DFT results

delafossite CuFeO2 / r2SCAN (remark: without LO-TO splitting) / highest-frequency Γ mode without LO–TO splitting: 675 cm⁻¹; vs experimental value: highest zone-centre phonon 692 cm⁻¹ (delafossite 3R rhombohedral, single crystal, 300 K, polarized micro-Raman)
CsCl-type ClTl / PET-OMAD, harmonic, on a structure that the potential relaxed and DFT didn't (remark: without LO-TO splitting) / highest-frequency Γ mode without LO–TO splitting: 52 cm⁻¹; vs experimental value: zone-centre TO phonon 63 cm⁻¹ (infrared reflectivity oscillator fit)
rock-salt SeSr / r²SCAN0 (remark: without LO-TO splitting) / highest-frequency Γ mode without LO–TO splitting: 139 cm⁻¹; vs experimental value: zone-centre TO phonon 141 cm⁻¹
rutile-type O2Ru / SCAN (remark: without LO-TO splitting) / highest-frequency Γ mode without LO–TO splitting: 721 cm⁻¹; vs experimental value: highest zone-centre phonon 716 cm⁻¹ (rutile, single crystal, B2g, highest of Raman-active modes only, Raman scattering)
rock-salt AgBr / HSEsol (remark: without LO-TO splitting) / highest-frequency Γ mode without LO–TO splitting: 82 cm⁻¹; vs experimental value: highest zone-centre phonon 79 cm⁻¹ (290 K, far-infrared reflection)
ZnAl2O4 spinel (space group Fd-3m) / PBE0 (remark: without LO-TO splitting) / highest-frequency Γ mode without LO–TO splitting: 786 cm⁻¹; vs experimental value: highest zone-centre phonon 758 cm⁻¹ (single crystal, Raman)
tetragonal Na3PS4 (space group P-421c) / r²SCAN+D3 (remark: without LO-TO splitting) / highest-frequency Γ mode without LO–TO splitting: 565 cm⁻¹; vs experimental value: highest zone-centre phonon 570 cm⁻¹ (powder, 100 K, Raman)
double perovskite Cs2NaFeCl6 (space group Fm-3m) / MS2 (remark: without LO-TO splitting) / highest-frequency Γ mode without LO–TO splitting: 284 cm⁻¹; vs experimental value: highest zone-centre phonon 299.7 cm⁻¹ (single crystal, 110 K, polarised Raman scattering)